{"formula": "Ta₂SnSe₄", "sg": "Imm2", "case": "+1.2% isotropic strain within the (100) plane", "xc": "DFT (PBEsol)", "atomic volume [Å3/atom]": 23.3}
{"formula": "MnAl₁₂", "sg": "Im3̄", "case": "P = 20 GPa", "xc": "PET-OMAD-S (machine-learned potential)", "atomic volume [Å3/atom]": 13.4}
{"formula": "ordered Mg₀.₅Cd₀.₅S₀.₇₅Se₀.₂₅", "sg": "Cmm2", "xc": "DFT (PBEsol)", "static dielectric constant κ": 8.2}
{"formula": "RhPdIn₂", "sg": "Pm3̄m", "xc": "hybrid DFT (HSE06)", "remark": "doubtful: it includes the strain energy of another functional's geometry", "ΔE_f [eV atom⁻¹]": -0.66}
{"formula": "Ni7Ga", "sg": "I4/mmm", "xc": "DFT (PBEsol)", "calculated density [g/cm^3]": 9.355, "mean nearest-neighbor separation [Å]": 2.444, "lattice parameter a [Å]": 3.496, "c [Å]": 13.96, "average distance from the Ni site to the atoms in its nearest-neighbour shell [Å]": 2.565}
{"formula": "MgGeAs2", "sg": "I-42d", "case": "+2.4% biaxial strain in the (100) plane", "xc": "PBE0-1/3", "computed min. direct gap [eV]": 2.463}
{"formula": "UCd₂O₅", "sg": "C2/c", "case": "+3% isotropic strain within the (001) plane", "xc": "HISS+SOC", "remark": "doubtful", "average electron effective mass [m₀]": 7.63}
{"formula": "CuNi₂Se₄", "sg": "C2/m", "xc": "DFT (r2SCAN)", "atomic volume [Å3/atom]": 17.4}
{"formula": "AgCuHgGeSe₄", "sg": "Ama2", "xc": "DFT (r2SCAN)", "atomic volume [Å3/atom]": 25.1}
{"formula": "Rh₃PtAl₄", "sg": "Pmmm", "xc": "DFT (r2SCAN)", "ΔE_f [eV atom⁻¹]": -1.12}
{"formula": "IrCuO₄", "sg": "Cmmm", "xc": "HISS", "remark": "doubtful", "lowest zone-center optical phonon frequency (negative if imaginary) [cm-1]": -848.3}
{"formula": "rock salt yttrium nitride", "case": "+3.38% shear deformation between [001] and [110]", "xc": "hybrid DFT (HSE06)", "computed min. direct gap [eV]": 1.455, "E_strain [meV atom⁻¹]": 7.058, "shear stress [GPa]": 4.601, "observed": "unstrained YN (Fm-3m): smallest direct gap = 1.45 eV (powder, optical absorption edge)"}
{"formula": "Ga₂AlN₂Sb", "sg": "P3m1", "xc": "LDA (VWN)", "density of states N(E) averaged over approximately E_F ± 0.2 eV [states/eV per atom]": 0.190}
{"formula": "ordered Cd₀.₇₅Mg₀.₁₂₅Zn₀.₁₂₅S₀.₇₅Se₀.₂₅", "sg": "Fmm2", "xc": "AK13", "average electron effective mass [m₀]": 0.29}
{"formula": "Pb₃HgTe₄", "sg": "P4̄3m", "xc": "GFN1-xTB (tight binding)", "atomic volume [Å3/atom]": 41.7}
{"formula": "GdCuAl₄Ge₂", "sg": "R3̄m", "xc": "DFT (PBEsol)", "calculated density [g/cm^3]": 5.276, "mean nearest-neighbor separation [Å]": 2.541, "lattice parameter a [Å]": 4.119, "c [Å]": 30.46, "mean distance between the copper site and the 8 closest atoms [Å]": 2.472}